First-principles data

SrLiCuO2 (P-4m2), 2 + 2 superlattice by HSE06 -> volume 14.3 Å³/atom
trigonal InAl2NAs2 (P3m1) by GGA-PBEsol -> volume 20.1 Å³/atom
tetragonal ordered Ca3Sn0.5Ge0.5O (P4/mmm), (1+1) SL by SOGGA -> volume 21.1 Å³/atom
rhombohedral CoPdNi2 (R-3m) by GGA-PBEsol -> volume 11.6 Å³/atom
monoclinic ordered Hg0.5Zn0.5S (Cm) by r²SCAN -> volume 22.6 Å³/atom
NiAs-type ScTe (P63/mmc) by PET-OMat-S (machine-learned potential) -> volume 26.0 Å³/atom
Nb2CoIrSi2 (P-4m2), 1 + 1 superlattice by PET-OMat-S (machine-learned potential) -> volume 16.3 Å³/atom
tetragonal AgIn3Sb2Se2 (P-4m2) by PET-OMAD-S (machine-learned potential) -> volume 30.8 Å³/atom
orthorhombic Mo4Co2CuNi (Pmm2), (2+2) SL by r²SCAN -> volume 12.9 Å³/atom
hexagonal NbS2 (P63/mmc) by rVV10 -> volume 19.7 Å³/atom
orthorhombic TaSi2 (Pnma) by r²SCAN -> volume 15.2 Å³/atom; vs experiment: TaSi2 (P6422): volume 14.47 Å³/atom (diffraction)
monoclinic Nb2NiPt (P2/m), (4+4) SL by r²SCAN -> volume 15.2 Å³/atom
hexagonal Ag2B (P63/mmc) by LDA -> volume 13.3 Å³/atom
rhombohedral Ta2Nb2C3 (R-3m), (2+2) SL by HSE06 -> volume 12.3 Å³/atom
tetragonal ordered Ta0.5Nb0.5Au4Ag (P4/mmm), (2+2) SL by GGA-PBEsol -> volume 16.9 Å³/atom
wurtzite MgS (P63mc) by B1WC -> volume 22.3 Å³/atom; vs experiment: MgS (Fm-3m): volume 17.61 Å³/atom (diffraction)
orthorhombic Y2NiRh (Pmma), (1+1) SL by r²SCAN -> volume 21.6 Å³/atom
hexagonal LaCo (P63/mmc) by GGA-PBEsol -> volume 21.5 Å³/atom
monoclinic ordered Mo0.75W0.25TeSe (Pm) by r²SCAN+D3(BJ) -> volume 23.0 Å³/atom
orthorhombic WNi4 (Immm) by GGA-PBEsol -> volume 11.4 Å³/atom; vs experiment: WNi4 (I4/m): volume 11.67 Å³/atom (diffraction)
monoclinic ordered Cs0.5Rb0.5HTe (P21/m), (2+2) SL by r²SCAN -> volume 37.8 Å³/atom
trigonal PdPtTe2 (P-3m1), (3+3) SL by r²SCAN -> volume 21.8 Å³/atom
orthorhombic Ca2PN3 (Cmc21) by r²SCAN -> volume 13.8 Å³/atom
hexagonal Nb2Ir3Ru3 (P-6m2), (1+1) SL by GGA-PBEsol -> volume 14.4 Å³/atom
tetragonal TaNb2WGa2 (P4mm), (1+1) SL by PET-OMat-S (machine-learned potential) -> volume 17.0 Å³/atom
orthorhombic YSn (Cmcm) by GGA-PBEsol -> volume 26.6 Å³/atom
monoclinic TaNbB3 (C2/m), (2+2) SL by GGA-PBEsol -> volume 9.9 Å³/atom
Ir2TeSeF2 (P3m1), 1 + 1 superlattice by rev-vdW-DF2 -> volume 17.7 Å³/atom
trigonal ZnCd5Se2Te4 (P3m1) by PET-OMat-S+D3(BJ) (machine-learned potential) -> volume 31.6 Å³/atom
tetragonal PtAlIn (P4/nmm), (1+1) SL by HSE12s -> volume 19.4 Å³/atom
tetragonal YNi2Si2 (P4/nmm) by HSE12s -> volume 14.5 Å³/atom; vs experiment: YNi2Si2 (I4/mmm): volume 14.97 Å³/atom (diffraction)
monoclinic Cs2PdBiSb (C2/m), (2+2) SL by HSE06 -> volume 41.4 Å³/atom